DFT results

orthorhombic barium orthosilicate was studied in hybrid DFT (HSE06), where its calculated minimum direct band gap equals 6.43 eV.
Within B3LYP, CaZn2N2 (P-3m1) is found to have a calculated minimum direct band gap of 2.12 eV. In the lab, it shows a band gap of 1.98 eV (trigonal, isostructural to CaMg2N2, ceramic, 10 K, photoluminescence).
Within DD-RSH-CAM with spin-orbit coupling, Bi$_2$SrO$_6$ (P$\bar{3}$1m) (based on the r2SCAN crystal structure) is found to have a calculated minimum direct band gap of 4.23 eV.
Within G₀W₀@r²SCAN+U, chalcopyrite FeAgSe$_2$ (based on the r2SCAN crystal structure) is found to have a calculated minimum direct band gap of 1.86 eV.
TaYbBa$_2$O$_6$ (Fm$\bar{3}$m) was studied in r²SCAN+D3, where its calculated minimum direct band gap equals 1.06 eV.
monazite lanthanum phosphate (based on the r2SCAN crystal structure) was studied in hybrid DFT (HSE06), where its calculated minimum direct band gap equals 7.60 eV. Experimentally, it has a band gap of 8.7 eV.
Within mBJ, 2-manganese tetraphosphide (P$\bar{1}$) (based on the r2SCAN crystal structure) is found to have a calculated minimum direct band gap of 0.95 eV. In the lab, MnP4 (monoclinic 8-layer (8L), C2/c) shows a band gap of 0.28 eV (single crystal, thermal gap, twice the resistivity activation energy, resistivity vs temperature).
Within PBE0, SnBa$_2$CsS$_4$Cl (P2$_1$/c) (lattice parameters and atomic positions from r2SCAN+rVV10) is found to have a calculated minimum direct band gap of 4.48 eV.
strontiofluorite (strontium fluoride) (based on the r2SCAN crystal structure) was studied in HISS, where its calculated minimum direct band gap equals 10.25 eV.
Within r²SCANh, hexagonal terbium indate (P6$_3$cm) (remark: 4f levels left out) is found to have a calculated minimum direct band gap of 3.62 eV.
Within DD-RSH-CAM with spin-orbit coupling, rock-salt strontium selenide (Fm$\bar{3}$m) (lattice parameters and atomic positions from r2SCAN+rVV10) is found to have a calculated minimum direct band gap of 4.25 eV. Measurements on it find a smallest direct gap of 4.47 eV (NaCl structure, 2 K, at X).
Ag2WO4 (Pnn2) (on the r2SCAN structure) was studied in GLLB-SC, where its calculated minimum direct band gap equals 2.95 eV. In experiments on it, the optical gap is 3.22 eV (at an unstated temperature, on a commercial sample).
Within AM05, Rb3Nb2AsSe11 (Cc) is found to have a calculated minimum direct band gap of 1.24 eV.
Within hybrid DFT (HSE06), InYBa$_2$Se$_5$ (Cmc2$_1$) (lattice parameters and atomic positions from r2SCAN+rVV10) is found to have a calculated minimum direct band gap of 2.04 eV. In the lab, it shows a band gap of 2.31 eV (powder, diffuse reflectance).
tetradymite-type Sb$_2$Te$_2$Se was studied in r²SCAN0, where its calculated minimum direct band gap equals 1.16 eV. Experiment gives it a band gap of 0.34 eV (296 K, optical transmission).
Lu$_7$CsSe$_{11}$ (Cmce) (lattice parameters and atomic positions from r2SCAN+rVV10) was studied in PBEsol-1/2, where its calculated minimum direct band gap equals 2.81 eV.